Simulation summary

[DFT (PBEsol)] vanadium manganese arsenide (VMnAs) [P4/nmm]: lattice constant a = 3.565 Å, cell length c = 6.357 Å, density ρ = 7.432 g/cc, average nearest-neighbour interatomic distance = 2.458 Å, shortest V nearest-neighbour distance = 2.521 Å, first-shell V bond distance (max.) = 2.743 Å [measured: a = 3.722, c = 6.483 Å (diffraction)]
[DFT (PBEsol)] MnCoNi6 intermetallic [P4/mmm], uniaxially strained by -3% along [110]: magnetization M = 1.07 Bohr magnetons per atom
[DFT (PBEsol)] β1-trinickel silicide: mean magnitude of the group velocity on the Fermi surface = 1.660 10⁵ m/s, modulus of rigidity (Hill average) = 117.9 GPa, VRH-averaged elastic modulus E = 303.8 GPa, second-order elastic constant C11 = 351.7 GPa, second-order elastic constant C12 = 182.3 GPa, second-order elastic constant C44 = 147.2 GPa [measured: Young's modulus 139.3 GPa]
[DFT (PBE)] Ca2Mn2N [P4/mmm], +0.5% biaxial strain in the (001) plane: lattice strain perpendicular to the (001) planes = -0.144 %
[DFT (PBEsol)] PZO [Amm2]: m_h* (harmonic average over directions) = 0.577 m_0
[r2SCAN meta-GGA] Al2Cu intermetallic [P-3m1]: N(E) within ~0.2 eV of E_F = 0.230 states/eV per atom, mean magnitude of the group velocity on the Fermi surface = 10.42 10⁵ m/s
[PET-MAD-S 1.6 (machine-learned potential)] Al3 In3 N5 P1 [P3m1]: minimum optical phonon frequency ω_min at the Γ point (imaginary modes negative) = 46.34 cm⁻¹
[MACE-MPA-0 (machine-learned potential)] hexagonal lanthanum oxysulfide [P-3m1], (0001) biaxial strain, ε = -0.75% (remark: without LO-TO splitting): highest optical phonon frequency at Γ = 370 cm⁻¹
[DFT (PBEsol)] Bi1 Ge2 Sb1 Te5 [P1], P1 ordering, 33% unlike pairs: cell volume per atom = 30.4 Å³ per atom
[DFT (PBE)] GaAlSe3 [Imma] (remark: doubtful: it includes the strain energy of another functional's geometry): formation enthalpy = -0.47 eV per atom
[DFT (PBEsol)] NiCuAl2 intermetallic [P4/mmm]: formation enthalpy = -0.46 eV per atom
[PET-OMat-S (machine-learned potential)] ordered Si0.5Ge0.2Sn0.3 [R3m]: cell volume per atom = 25.3 Å³ per atom
[DFT-LDA] NiCoCu4Al6 intermetallic [P2/m]: N(E) within ~0.4 eV of E_F = 0.312 states/eV per atom
[MACE-MPA-0+D3(BJ) (machine-learned potential)] O8 Pb1 Si1 Sn2 [C2]: modulus of rigidity (Hill average) = 28.26 GPa, VRH-averaged elastic modulus E = 77.55 GPa, VRH Poisson's ratio = 0.372, polycrystalline longitudinal sound velocity = 4.807 km s⁻¹, S-wave velocity of the polycrystalline material = 2.170 km s⁻¹, elastic-constant Debye temperature T_D = 303.4 K
[DFT (PBEsol)] L12 MnNi3 [Pm-3m]: compression modulus = 202 GPa
[DFT (PBE)] ZrSiN2 [P4/mmm]: compression modulus = 190 GPa